First-principles data

When Sc4Se3S (Pm-3m) is calculated with DFT-PBEsol, the E_f is -1.74 eV atom⁻¹.
We ran MACE-MPA-0 (machine-learned potential) on trigonal TaVC2 (P-3m1) (remark: without LO-TO splitting) and found that its maximum zone-center phonon frequency (no LO-TO splitting) is 615 cm⁻¹.
We ran DFT (r2SCAN) on hexagonal HfMoN2 (P-6m2) (remark: without LO-TO splitting) and found that its maximum zone-center phonon frequency (no LO-TO splitting) is 481 cm⁻¹.
We ran SevenNet-0 (machine-learned potential) on hexagonal W2TaC3 (P-6m2) and found that its G_Hill is 121.0 GPa, its E_Hill is 323.8 GPa, its elastic modulus C11 is 462.2 GPa, its elastic modulus C12 is 252.9 GPa, its elastic modulus C13 is 234.0 GPa and its elastic modulus C33 is 667.7 GPa.
When rock-salt SnAs (Fm-3m) (under uniaxial strain of -1% in the [001] direction) is calculated with DFT (LDA), the DOS near EF (about ±0.2 eV) is 0.307 states/eV per atom and the Fermi-surface average of vF is 15.27 10⁵ m/s.
We ran DFT-PBEsol on cubic Ti3NbN4 (Pm-3m) and found that its lowest zone-center optical phonon frequency (negative if imaginary) is 197.7 cm⁻¹, its electron-phonon coupling constant λ is 0.998 and its conduction-electron mean free path at 300 K is 2.854 nm.
When trigonal GaBPSb (P3m1) is calculated with DFT (LDA), the E_f is -0.03 eV atom⁻¹.
Experiment gives CdS (F-43m) a volume of 24.81 Å³/atom (diffraction). We ran DFT-PBEsol on hexagonal CdS (P6_3/mmc) and found that its mean atomic volume is 20.1 A^3/atom.
In experiments on unstrained AlN (wurtzite, P63mc), the band gap is 6.2 eV (298 K). When wurtzite AlN (-1.5% equibiaxial strain in (0001)) is calculated with AM05, the calculated Eg is 4.56 eV.
We ran DFT-PBEsol on tetragonal Sc2InN3 (I4/mmm) and found that its elastic modulus C33 is 337.1 GPa, its elastic modulus C44 is 138.1 GPa, its polycrystalline Poisson's ratio ν (Hill average) is 0.229, its polycrystalline longitudinal sound velocity is 8.006 km s⁻¹, its transverse acoustic velocity vT in polycrystalline form is 4.748 km s⁻¹ and its Debye temperature derived from elastic moduli is 691.0 K.
In the lab, NiSe (P63/mmc) shows a volume of 15.51 Å³/atom (diffraction). We ran SevenNet-l3i5 (machine-learned potential) on hexagonal NiSe (P63/mmc) and found that its mean atomic volume is 15.4 A^3/atom.
We ran revPBE on rock-salt TiC (Fm-3m) and found that its DOS near EF (about ±0.4 eV) is 0.156 states/eV per atom.
We ran DFT-PBEsol on Cs4I3Br (Im-3m) and found that its E_f is -1.74 eV atom⁻¹.
In the lab, Sn (Fd-3m) shows a bulk modulus of 43 GPa (diamond cubic (alpha)). We ran DFT-PBEsol on α-Sn and found that its incompressibility is 41 GPa.
When zinc-blende AlAs (F-43m) (under uniaxial strain of -1.5% in the [110] direction) is calculated with SevenNet-l3i5 (machine-learned potential), the strain energy is 1.417 meV per atom and the σ_uniaxial (tensile > 0) is -1.281 GPa.
When TiPt2Al (P4mm) is calculated with PET-OMAD-S (machine-learned potential), the mean atomic volume is 15.5 A^3/atom.